First-principles data

Formula; Symmetry; Case; experiment; Theory; Calculated band gap [eV]
KAs4O6I; #191; -; -; PBEsol+D3(BJ); 2.36
silver gallium telluride; #122; +3% biaxial strain parallel to (110), zero out-of-plane strain; unstrained AgGaTe2 (chalcopyrite, I-42d): band gap 1.32 eV (direct); GLLB-SC; 0.65
CrSiTe3; R-3; -; band gap 0.4 eV (layered rhombohedral R-3, single crystal, 300 K, UV-visible absorption); optPBE-vdW; 0.55
Ca2IrAgN; P4/mmm; -; -; r2SCAN-L; 0.00